Computed values

Crystal & Space group & System & experimental value & Method & Result \\
\hline
cubic InN & - & - & InN (P63mc): volume 15.39 Å³/atom (diffraction) & rev-vdW-DF2 & cell volume per atom 15.9 Å³ per atom \\
rhombohedral LiAsF$_{6}$ & R$\bar{3}$ & - & - & PBEsol+D3(BJ) & cell volume per atom 11.1 Å³ per atom \\
stannite Cu$_{2}$CdSiTe$_{4}$ & - & ε = +2.4% along [110], all other strain components zero & - & PET-OMAD-S (machine-learned potential) & elastic strain energy 4.148 meV/atom; uniaxial stress σ (positive in tension) 1.995 GPa \\
beta-Mg$_{3}$As$_{2}$ & P$\bar{3}$m1 & - & Mg3As2 (phase not stated): formation enthalpy -371.5 kJ/mol, or -0.7701 eV/atom (298 K) & GGA-PBE & formation enthalpy -0.61 eV per atom \\